First-principles data

- Ti3Sn7O20 (Cmmm, orthorhombic): HSE06 theoretical energy band gap 3.7 eV
- InSn3Te4 (P4/mmm, tetragonal): r²SCAN+rVV10 theoretical energy band gap 0.0 eV
- SrCdS2 (Pnma, orthorhombic): HSE06 theoretical energy band gap 2.7 eV
- NaNbSe2 (P63/mmc): r²SCAN+rVV10 theoretical energy band gap 0.7 eV
- CaAl2Si6O16 (P1): r2SCAN theoretical energy band gap 5.3 eV
- luzonite-type InGa3P4: DD-RSH-CAM with spin-orbit coupling theoretical energy band gap 2.1 eV
- BaSr2Y2Cu2PtO10 (Cm, monoclinic): r²SCAN+U theoretical energy band gap 1.9 eV
- Zn2GaO2N (Cmc21, orthorhombic): HSE06 theoretical energy band gap 2.4 eV
- KGaSb4 (Pnma, orthorhombic): HSE06 theoretical energy band gap 0.8 eV
- CdSnBi2 (I-42d, tetragonal): r²SCAN+rVV10 theoretical energy band gap 0.0 eV
- Ca5Ge3O11 (P-1, triclinic): r²SCANh theoretical energy band gap 5.0 eV
- PbS (Pnma, orthorhombic): HSE06+D3 theoretical energy band gap 1.7 eV; vs experiment: PbS (NaCl type, Fm-3m): band gap 0.42 eV (300 K, direct)
- GaPSe2S2 (C2, monoclinic): HSEsol theoretical energy band gap 2.7 eV
- Cu3Ga3SiTe8 (P-4, tetragonal): HSE06 theoretical energy band gap 1.6 eV
- SrGa4O7 (C2/c, monoclinic): r²SCANh theoretical energy band gap 4.1 eV
- CdInPSe (R3m): HSE06 theoretical energy band gap 1.4 eV
- BaP3 (C2/m, monoclinic): r2SCAN theoretical energy band gap 0.8 eV
- hexagonal La2O3 (P-3m1): r²SCANh theoretical energy band gap 5.0 eV; vs experiment: band gap 6.0 eV (approximate)
- ilmenite-type NaNbO3: rev-vdW-DF2 theoretical energy band gap 4.1 eV; vs experiment: NaNbO3 (Pbcm): band gap 3.4 eV (approximate typical value)
- CdCo2O4 (Fd-3m, cubic): r²SCAN+U theoretical energy band gap 2.5 eV
- CaSiO3 (Pbca, orthorhombic): HSE06 with spin-orbit coupling theoretical energy band gap 6.6 eV
- RaSr3Ti4O12 (I4mm): r²SCANh theoretical energy band gap 3.1 eV
- Ba2SbBr (R-3m): HSE06 theoretical energy band gap 1.5 eV
- La2ZnO4 (Pnma, orthorhombic): HSE06 theoretical energy band gap 4.4 eV
- CsTaN2 (I-42d, tetragonal): HSE06 theoretical energy band gap 3.2 eV; vs experiment: CsTaN2 (Fd-3m): band gap 2.2 eV (powder, diffuse reflectance)
- Mn3OF5 (Cmmm, orthorhombic): HSE06 theoretical energy band gap 2.4 eV
- Ga2BAs3O12 (P63/m, hexagonal): r²SCANh theoretical energy band gap 5.1 eV
- huntite-type YGa3(BO3)4 (R32, rhombohedral): HSE06 theoretical energy band gap 6.8 eV
- RbYAs4O12 (C2/c, monoclinic): HSE06 theoretical energy band gap 5.2 eV
- Na2In2GeS6 (Cc): DD-r²SCANH with spin-orbit coupling theoretical energy band gap 4.2 eV; vs experiment: band gap 3.17 eV (powder, 298 K, UV-vis diffuse reflectance)
- Mg2OSe (Pmmn): r2SCAN theoretical energy band gap 3.4 eV
- CuHg2InSe4 (Cm, monoclinic): HSE06 theoretical energy band gap 0.2 eV